{"formula": "hexagonal Mg14AlCd", "sg": "No. 187", "xc": "PBE", "volume [Å³/atom]": 22.1}
{"formula": "orthorhombic ZrCoGa4", "sg": "No. 63", "xc": "PBE", "calculated gap between filled and empty bands at the mesh's k-points, which can be wider than the band gap (0 if under 0.1 eV) [eV]": 0.00}
{"formula": "cubic K3InCl6", "sg": "No. 225", "case": "under an applied pressure of 4.5 GPa", "xc": "LAK", "calculated smallest direct gap [eV]": 5.396}
{"formula": "SiC", "sg": "Pmma", "xc": "PBE", "lowest optical phonon at the zone centre (negative if imaginary) [cm⁻¹]": 243.1}
{"formula": "orthorhombic IrNiGeSi", "sg": "No. 26", "case": "under uniaxial strain of +2.4% in the [001] direction", "xc": "MS2", "density of states within about 0.2 eV of the Fermi level [states/eV per atom]": 0.356}
{"formula": "rhombohedral ZrNb3N4", "sg": "No. 166", "xc": "PBEsol", "calculated band gap [eV]": 0.00}
{"formula": "bcc Sb", "observed": "Sb (R-3m): volume 30.21 Å³/atom (299 K, diffraction)", "xc": "PBEsol", "volume [Å³/atom]": 25.9}
{"formula": "monoclinic GaB3N2P2", "sg": "No. 8", "case": "(001)-plane biaxial strain: +2%", "xc": "PBE+D3(BJ)", "lattice constant a [Å]": 12.28, "lattice constant b [Å]": 2.944, "lattice constant c [Å]": 10.01, "density [g/cm³]": 3.532, "mean distance to the nearest neighbour [Å]": 1.684, "shortest distance from B to its first shell of neighbours [Å]": 1.406}
{"formula": "rhombohedral LiF2H", "sg": "No. 166", "case": "(0001)-plane biaxial strain: +1%", "xc": "SCAN", "calculated smallest direct gap [eV]": 9.218}
{"formula": "orthorhombic SiO2", "sg": "No. 64", "observed": "SiO2 (α): formation enthalpy -910.86 kJ/mol (298 K)", "xc": "MACE-MPA-0 (machine-learned potential)", "formation energy [eV/atom]": -2.97}
{"formula": "trigonal In6Sb5N", "sg": "No. 157", "xc": "r2SCAN", "density of states within about 0.4 eV of the Fermi level [states/eV per atom]": 0.073}
{"formula": "TlGaSSe", "case": "sheet", "xc": "HSE06", "remark": "doubtful", "electron affinity [eV]": 4.59}
{"formula": "trigonal Ga4NAs3", "sg": "No. 156", "xc": "GFN1-xTB (tight binding)", "volume [Å³/atom]": 21.2}
{"formula": "CoNi2Cu2", "sg": "I4/mmm", "xc": "PBEsol", "density of states within about 0.2 eV of the Fermi level [states/eV per atom]": 1.289, "spin polarisation near the Fermi level [%]": -70.08, "largest spin moment on one atom [μB]": 1.722}
{"formula": "trigonal TaWCN", "sg": "No. 156", "xc": "TPSS", "remark": "doubtful: it includes the strain energy of another functional's geometry", "formation energy [eV/atom]": -0.44}
{"formula": "monoclinic NiV2S4", "sg": "No. 12", "xc": "PBE", "density of states within about 0.2 eV of the Fermi level [states/eV per atom]": 0.784}